Calculated properties

Measurements on ScB2 (P6/mmm) find a volume of 10.08 Å³/atom (diffraction).
Q: What does r2SCAN meta-GGA give for AlB2-type ScB₂?
A: The cell volume per atom is 10 Å³ per atom.

Q: What does DFT (PBEsol) give for Ti3Pt3Ge2Si (space group Imm2)?
A: The cell volume per atom is 17 Å³ per atom.

Task: estimate the rVV10 result for monoclinic HfZrTaSe₆ (space group Cm).
Answer: cell volume per atom 25 Å³ per atom

Q: What does DFT (PBEsol) give for Mg4TeSeS10 (space group P-1)?
A: The cell volume per atom is 21 Å³ per atom.